LDA run on monoclinic InSeS in #12 finished: mh* (harmonic average over directions) = 0.398 m_e, G_VRH = 25.51 GPa, Young's modulus E in the Hill approximation = 66.14 GPa, Poisson's ratio (Voigt–Reuss–Hill average) = 0.296
HSE run on Pt6NiBi in P4/mmm (remark: doubtful: the run may have ended in a false, metastable or unconverged electronic or spin state) finished: total magnetic moment per atom = 0.28 Bohr magnetons per atom
GGA-PBEsol run on orthorhombic yttrium tantalum oxide Y3TaO7 in #63, sheared by +6.75% between the [001] and [100] axes finished: calculated smallest direct gap = 3.349 eV
GGA-PBEsol run on hexagonal platinum nickel silicide PtNi3Si2 in #187 finished: V/N = 11.8 Å³ per atom
r²SCAN run on orthorhombic Sc3AsSeS in #44, ε_biax = -0.5% in the (001) plane finished: electronic density of states near the Fermi level (within about 0.2 eV) = 0.448 states/eV per atom, ΔE vs. the undeformed cell = 0.557 meV/atom, direction-averaged in-plane stress σip (positive for tension) = -0.968 GPa
HSE03 run on rhombohedral intermetallic YRu2NiGa4 in #166 finished: V/N = 15.9 Å³ per atom
PET-OMat-S (machine-learned potential) run on Ti2WSn in Cmcm finished: V/N = 17.4 Å³ per atom
GGA-PBEsol run on cubic intermetallic Y2PdAg in #225 finished: V/N = 21.8 Å³ per atom
GGA-PBEsol run on MnB4 in Pnnm, +0.75% uniaxial strain along [001] finished: distance from Mn to its farthest first-shell neighbor = 2.230 Å, mean transverse strain ε_trans = -0.121 %
LDA run on monoclinic W2Mo2S2Te5Se in #8, +3% biaxial (001) strain at constant perpendicular cell length finished: calculated energy band gap = 0.51 eV
GGA-PBEsol run on orthorhombic iron niobium germanide FeNbGe2 in #59, ↑↓↑↓ spin order finished: total magnetic moment per atom = 0.00 Bohr magnetons per atom
HSE run on tetragonal BaLuTe2F in #123 finished: calculated smallest direct gap = 1.611 eV
MS-B86bl run on Ta7Mo in R-3m finished: V/N = 17.4 Å³ per atom
HSE06+D3 run on monoclinic C6H6S6 in #14, at 6 GPa finished: unit-cell edge length a = 7.527 Å, b = 5.684 Å, lattice constant c = 9.318 Å, volumetric mass density = 2.296 g cm⁻³, average nearest-neighbor distance = 1.304 Å, smallest first-neighbour distance of carbon = 1.081 Å [experimental value: C6H6S6 (P21/c): a = 8.111, b = 6.146, c = 10.242 Å (293 K, X-ray diffraction, on the paper's own axes)]
GGA-PBEsol run on rhombohedral intermetallic Ba2Rh2Zn in #166 finished: electronic density of states near the Fermi level (within about 0.2 eV) = 0.956 states/eV per atom
GGA-PBEsol run on tetragonal intermetallic Co2NiSn in #123, in the Pd2NiSn lattice finished: electronic density of states near the Fermi level (within about 0.2 eV) = 1.731 states/eV per atom, ⟨vF⟩ = 1.355 10⁵ m/s, spin polarisation near the Fermi level = -75.28 %, highest spin moment of any atom = 1.203 Bohr magnetons